rhombohedral potassium yttrium tetrafluoride (space group R-3m), (11-20) surface, thickness t = 4.0 Å by PBE0 -> ionization potential 9.79 eV
laurite (ruthenium disulphide), (0 0 1) surface, thickness t = 11.2 Å by DFT-r2SCAN -> ionization potential 5.18 eV
PbSiC2 (space group P3m1), (11-20) surface, 5.1 Å film by DFT-PBE -> ionization potential 4.61 eV
zinc-blende GaAs (space group F-43m), (110) surface, 16.3 Å film by DFT-PBE -> ionization potential 4.88 eV [expt.: ionisation energy 5.4 eV (single crystal, (110) face, cleaved surface, photoelectric yield spectra)]
tetragonal silicon(IV) sulfide, (1 1 0) surface, thickness t = 10.0 Å by HSE06@PBE -> ionization potential 7.52 eV
rutile SnO2 (space group P42/mnm), (100) surface, 9.7 Å film by DFT-PBE -> ionization potential 8.02 eV [expt.: SnO2 (P42/mnm): ionisation energy 7.9 eV (valence band maximum relative to vacuum)]
Si3H, sheet, with Br for the outermost H by DFT-PBE -> ionization potential 5.37 eV
rhombohedral tungsten disulphide, two-dimensional crystal, 5L by PBE+D3(BJ) (remark: doubtful) -> ionization potential 4.84 eV [expt.: WS2 (R3m): ionisation energy 5.74 eV (film, 1 layer)]
monoclinic Li3Ga2AlO6 (space group C2/m), (0 1 0) surface, thickness t = 13.0 Å by PBE+D3(BJ) -> ionization potential 5.68 eV
monoclinic Ga5P4As (space group Cm), (0 1 0) surface, thickness t = 7.9 Å by PBE0@PBE -> ionization potential 6.03 eV
Ba2InBi (space group Amm2), (110) surface, 7.2 Å film by DFT-PBE -> ionization potential 2.76 eV
monoclinic Sb4SSeTe4 (space group Cm), two-dimensional crystal, 1 ML by PBE0@PBE (remark: doubtful) -> ionization potential 5.98 eV
monoclinic SiGe2N4 (space group P21/m), (0 1 0) surface, thickness t = 4.5 Å by PBE0@PBE -> ionization potential 7.20 eV
tetragonal hafnium titanate (space group P-421m), (1 0 0) surface, thickness t = 4.7 Å by DFT-PBE -> ionization potential 7.82 eV
rhombohedral In3Al2P2As3 (space group R3m), (11-20) surface, thickness t = 4.1 Å by DFT-r2SCAN -> ionization potential 5.71 eV
NaZnSb, (100) film, about 11 Å thick, with Li for the outermost Na by DFT-r2SCAN -> ionization potential 4.29 eV
monoclinic gallium sesquisulfide (space group Cc), (0 1 0) surface, thickness t = 9.8 Å by HSE06@PBE -> ionization potential 6.94 eV
tetragonal Ca3BN3 (space group P4/mmm), (1 1 0) surface, thickness t = 12.6 Å by PBE0@PBE -> ionization potential 3.88 eV
monoclinic WMoS4 (space group Cm), two-dimensional crystal, 2L by PBE+D3(BJ) (remark: doubtful) -> ionization potential 5.28 eV
rock-salt zinc(II) oxide, (0 0 1) surface, thickness t = 6.4 Å by HSE06@PBE -> ionization potential 6.46 eV [expt.: ZnO (P63mc): ionisation energy 7.3 eV (n-type, photoelectric emission)]
rhombohedral scandium orthoaluminate (space group R3c), (11-20) surface, thickness t = 7.6 Å by DFT-PBE -> ionization potential 6.68 eV
orthorhombic hafnium zirconate (space group Pmmn), (0 1 0) surface, thickness t = 7.2 Å by DFT-PBE -> ionization potential 6.06 eV
alpha-cristobalite SiO2 (space group P41212), (001) surface, 10.6 Å film by DFT-PBEsol -> ionization potential 8.08 eV [expt.: SiO2 (amorphous): ionisation energy 9.4 eV]
KCaCO3F (space group P-6m2), (11-20) surface, 12.9 Å film by vdW-DF-cx -> ionization potential 5.69 eV
HfO2 (space group Pca21), (100) surface, 5.2 Å film by r2SCAN+rVV10 -> ionization potential 7.72 eV
geikielite (magnesium metatitanate), (0001) surface, thickness t = 18.5 Å by DFT-PBEsol -> ionization potential 5.93 eV
ZrPtS2Se2, two-dimensional crystal by DFT-r2SCAN (remark: doubtful) -> ionization potential 5.92 eV
monoclinic aluminium tantalate (space group C2/c), (0 1 0) surface, thickness t = 15.0 Å by DFT-PBE -> ionization potential 7.04 eV
orthorhombic zirconium titanate (space group P21212), (0 1 0) surface, thickness t = 5.1 Å by DFT-r2SCAN -> ionization potential 7.03 eV
monoclinic InGa3Se4 (space group Cm), two-dimensional crystal, 1 ML by HSE06@PBE (remark: doubtful) -> ionization potential 6.33 eV
trigonal AlB2P3 (space group P3m1), (11-20) surface, thickness t = 6.8 Å by HSEsol -> ionization potential 5.85 eV
orthorhombic tantalum(V) oxide (space group Cmmm), (0 1 0) surface, thickness t = 13.0 Å by DFT-PBEsol -> ionization potential 5.64 eV